First-principles data

Q: What does MACE-MPA-0 (machine-learned potential) give for Heusler MnCo2Si (Fm-3m)?
A: The volume per atom is 11 A^3/atom.
When it is measured, the volume is 11.09 Å³/atom (diffraction).